{"compound": "alpha-quartz GeO2(0001) slab", "space_group": "P3121, trigonal", "system": "7.5 Å thin film", "method": "DFT (PBE)", "E_vac − E_VBM [eV]": 8.15}
{"compound": "α-quartz SiO2", "observed": "band gap = 9.0 eV (quartz, approximate)", "method": "HSE06@PBE", "computed largest spacing between adjacent energy levels near the Fermi level [eV]": 7.693, "computed E_LUMO − E_HOMO [eV]": 7.693}
{"compound": "InGaAsSb", "space_group": "P3m1, trigonal", "system": "biaxially strained by +0.5% in the ordered crystal's own (0001) plane", "method": "DFT (PBE)", "unit-cell parameter a [Å]": 4.393, "c lattice constant [Å]": 7.247}
{"compound": "NiAl(001) slab", "space_group": "P213, cubic", "system": "4.6 Å thin film", "method": "MACE-MPA-0 (machine-learned potential)", "surface energy [J/m^2]": 1.77}
{"compound": "PbSnTe2", "space_group": "R-3m, rhombohedral", "system": "neutral antisite Sn on the Pb sublattice (SnPb), 28-atom simulation cell", "method": "hybrid DFT (HSE06)", "computed largest spacing between adjacent energy levels near the Fermi level [eV]": 0.672, "computed E_LUMO − E_HOMO [eV]": 0.672}
{"compound": "HfZrTi2Ge4Si4", "space_group": "C222, orthorhombic", "method": "DFT (r2SCAN)", "formation energy per atom [eV/atom]": -0.44}
{"compound": "2H-WS2", "space_group": "P63/mmc", "system": "sheet, 1 layer", "observed": "WS2 (R3m): electron affinity = 3.62 eV (film, 1 layer, inverse photoemission with UPS)", "method": "vdW-DF-cx", "E_vac − E_CBM [eV]": 3.94}
{"compound": "Mg3SeTe2", "space_group": "P63mc, hexagonal", "system": "substitutional In on the Mg site (InMg) (next to 1 Se and 3 Te), 1 out of 18", "method": "DFT (PBE)", "unit-cell parameter a [Å]": 4.501, "c lattice constant [Å]": 22.05, "average distance from the dopant site to its 4 nearest neighbors [Å]": 2.929, "change in cell volume per atom [%]": 1.370}